{"formula": "NiPt(001) surface", "sg": "I4_1/amd", "case": "9.5 Å thick layer", "xc": "HSE06 hybrid DFT", "remark": "doubtful", "work function [eV]": 5.24}
{"formula": "Hf2Zr7(10-10) surface", "sg": "P-62m", "case": "22.4 Å thick layer", "xc": "DFT (PBEsol)", "work function [eV]": 4.25}
{"formula": "TiNi2Al5", "case": "(100) film, about 8 Å thick (on the ordered crystal's own axes), with Pt for the outermost Al", "xc": "HSE06 hybrid DFT", "work function [eV]": 4.71}
{"formula": "AgPt4(10-11) surface", "sg": "R-3m", "case": "4.8 Å thick layer", "xc": "r2SCAN+D3(BJ)-ATM", "work function [eV]": 5.59}
{"formula": "AgCu3Ni2Sn2(11-20) surface", "sg": "R-3m", "case": "4.3 Å thick layer", "xc": "r2SCAN meta-GGA", "work function [eV]": 4.45}
{"formula": "LuPb2(101) surface", "sg": "I4/mmm", "case": "14.5 Å thick layer", "xc": "r2SCAN+rVV10+SOC", "work function [eV]": 3.97}
{"formula": "BaBi2Zn2(100) surface", "sg": "I4/mmm", "case": "7.5 Å thick layer", "xc": "HSE06 hybrid DFT", "work function [eV]": 3.48}
{"formula": "MgScZr", "sg": "P4/nmm", "case": "(001) surface, 13.4 Å film", "xc": "DFT (PBEsol)", "work function [eV]": 3.63}
{"formula": "InSe3Y4(100) surface", "sg": "I4/mmm", "case": "8.7 Å thick layer", "xc": "r2SCAN+rVV10", "work function [eV]": 3.26}
{"formula": "AlCoCuTa(110) surface", "sg": "P4mm", "case": "4.0 Å thick layer", "xc": "HSE06 hybrid DFT", "work function [eV]": 4.54}
{"formula": "rocksalt indium(II) selenide(001) surface", "case": "8.7 Å thick layer", "observed": "InSe (R3m): work function = 4.5 eV ((001) face, XPS secondary-electron cutoff)", "xc": "TASK", "work function [eV]": 4.06}
{"formula": "Mo2TaTi(001) surface", "sg": "Cmcm", "case": "6.7 Å thick layer", "xc": "WC", "work function [eV]": 4.40}